When InAlO3 (R3c) (+1.5% biaxial strain in the (11-20) plane) is calculated with PBE+D3, the average volume per atom is 10.6 Å3/atom.

Experimentally, unstrained MgSiO3 (R-3) has a volume of 8.75 Å³/atom (diffraction). When akimotoite (magnesium metasilicate) (-3% biaxial strain parallel to (0001)) is calculated with DFT-r2SCAN, the average volume per atom is 8.3 Å3/atom.

We ran MACE-MPA-0 (machine-learned potential) on CsGaOSe (Pmm2, no. 25) and found that its average volume per atom is 26.2 Å3/atom.

In the lab, MgAu3 (Cmcm) shows a volume of 16.92 Å³/atom (diffraction). When MgAu$_3$ (Pm$\bar{3}$m, no. 221) is calculated with DFT-PBEsol, the average volume per atom is 17.1 Å3/atom.